Simulation summary

compound & symmetry & system & theory & remark & result & experiment \\
\hline
chalcopyrite CdSiAs2 & I-42d & - & r2SCAN meta-GGA & - & electron-phonon coupling λ with 0.1 holes per atom in r2SCAN 0.55; logarithmic mean energy of the phonons that couple with 0.1 holes per atom in r2SCAN 11.7 meV; superconducting temperature by anisotropic theory with 0.1 holes per atom in r2SCAN 2.3 K; superconducting temperature with 0.1 holes per atom in r2SCAN 2.0 K & - \\
R-phase BiFeO3 & - & - & HSE06, on the structure from r2SCAN+U, of the electrons alone, at long wavelengths & - & birefringence 0.123; refractive index 2.513 & size of the birefringence = 0.34 (at 550 nm, optically negative, 297 K, retardation measured on an oblique cut); BiFeO3 (R3c): refractive index = 2.6 (film, at 635 nm, approximate, on quartz, grown at 700 °C, transmission) \\
SrBiO2I(010) slab & Cmcm & - & r2SCAN+rVV10 & - & ionization energy 6.5 eV & - \\
Sc3GaN2(10-10) slab & P63/mmc & - & r2SCAN meta-GGA & - & surface energy 1.4 J/m² & - \\
GaAl3N4 & Pm & - & HSE06 hybrid DFT & - & calculated least direct gap 4.95 eV; density 4.04 g/cm³; energy above competing phases 4 meV/atom & Al0.75Ga0.25N (alloy, wurtzite, P63mc): band gap = 5.25 eV (film, 300 K, deep-UV photoluminescence) \\
Gd3NSe3 & Pnma & - & r2SCAN meta-GGA & the magnetic order is undecided & largest atomic moment 6.89 μB; magnetisation 0.49 T; lead of parallel spins over the best other order -3 meV per magnetic atom & - \\
CdAlSbTe & R3m & - & HSE06 hybrid DFT & - & calculated band gap 1.7 eV & - \\
La3MgBi5(30-34) slab & P63/mcm & - & r2SCAN+rVV10 & - & surface energy 0.8 J/m² & - \\
Ga2SnTe & I-42d & temperature: 800 & PET-MAD & - & difference between the largest and the smallest expansion along the cell's axes, from 300 K to 800 K, in dynamics under a universal potential 0.3 10⁻⁶/K & - \\
Zn4O3S & I-42m & - & r2SCAN meta-GGA & - & shear modulus 40 GPa; Young's modulus 108 GPa & - \\
NaMn(CO3)2 & P-1 & - & r2SCAN+U & - & formation energy -1.8 eV per atom & - \\
Mn3Si2Se6 & P-31c & transition: Curie & HSE06 fit to orders & - & Curie-Weiss temperature by the fit to orders in HSE06 -189 K & - \\
Na7Cd5 & C2/m & (10-1) surface & r2SCAN+rVV10 & - & surface energy 0.5 J/m² & - \\
Tm2O2S & P-3m1 & - & HSE06 hybrid DFT & - & density 8.61 g/cm³; energy above competing phases -96 meV/atom & density = 8.59 g/cm³ (X-ray) \\
PrMoN2 & Pnma & - & r2SCAN meta-GGA & - & density 8.13 g/cm³; energy above competing phases 33 meV/atom; states at Fermi level 0.09 per eV per atom & - \\
LiY2TlO & P4/mmm & - & Boltzmann equation in r2SCAN & without scattering by electrons; metallic, and in good metals electrons carry most of the heat; the lattice part leaves out scattering by electrons, so may be too high & ratio of the lattice thermal conductivity in r2SCAN at 300 K in the best direction to that in the worst 1.69; lattice thermal conductivity in r2SCAN at 300 K in the worst direction 4.28 W/(m K); mean lattice thermal conductivity at 300 K by the Boltzmann equation in r2SCAN 6.23 W/(m K) & - \\
LiRuO2 & C2/m & gap: own, wavelength: 248, period: 100, width: 30, height: 150 & Meep, on r2SCAN & - & wire-grid extinction ratio at 248 nm 7.8 dB; wire-grid transmittance at 248 nm 76 % & - \\
HfMoTc2 & Fm-3m & - & r2SCAN meta-GGA & - & bulk modulus 247 GPa & - \\
Tl2Se2S & Cmc21 & (130) surface & r2SCAN+rVV10 & - & surface energy 0.3 J/m² & - \\
AgCd2AlTe4 & I-42m & temperature: 300, bands: hse06, carriers: electrons, doping: 19 & strained cells' stresses (r2SCAN) & - & longitudinal modulus, as AMSET was given it 64 GPa & - \\
In4Se3 & Pnnm & - & r2SCAN meta-GGA & - & lattice thermal conductivity along a at 300 K by the Boltzmann equation in r2SCAN 0.61 W/(m K); lattice thermal conductivity along b at 300 K by the Boltzmann equation in r2SCAN 0.42 W/(m K); lattice thermal conductivity along c at 300 K by the Boltzmann equation in r2SCAN 1.09 W/(m K); free path beyond which half of the heat is carried at 300 K by the Boltzmann equation in r2SCAN 23.8 nm; mean lattice thermal conductivity with one isotope of each element at 300 K by the Boltzmann equation in r2SCAN 0.71 W/(m K); share of the heat-carrying phonons' scattering that is by four-phonon collisions at 300 K by the Boltzmann equation in r2SCAN 18.0 % & thermal conductivity = 0.84 W/(m K) (polycrystal, 323 K, less the electrons' part, laser flash) \\
LiCa3Ni(100) slab & Pnma & NM calculation & r2SCAN meta-GGA & - & surface energy 0.4 J/m² & - \\
spinel CdCr2S4 & Fd-3m & - & HSE06 hybrid DFT & - & highest vibration at Γ, without the longitudinal shift, in HSE06 389 cm⁻¹; strength of the strongest infrared line in HSE06 1344 km/mol per formula unit; strength per volume of all the infrared lines in HSE06 14.52 km/mol per Å³; share of the strongest infrared line in the strength of all, in HSE06 68 %; frequency of the strongest infrared line in HSE06 323 cm⁻¹ & highest zone-centre phonon = 396 cm⁻¹ (cubic spinel, single crystal, Raman scattering) \\
eta-Ti4Zn2N & - & - & phonons alone in r2SCAN, at 300 K & - & mean free path of electrons at 300 K in r2SCAN, with any correction for spin-orbit coupling 2.9 nm; phonon-limited resistivity at 300 K in r2SCAN, with any correction for spin-orbit coupling 165.53 μΩ cm & - \\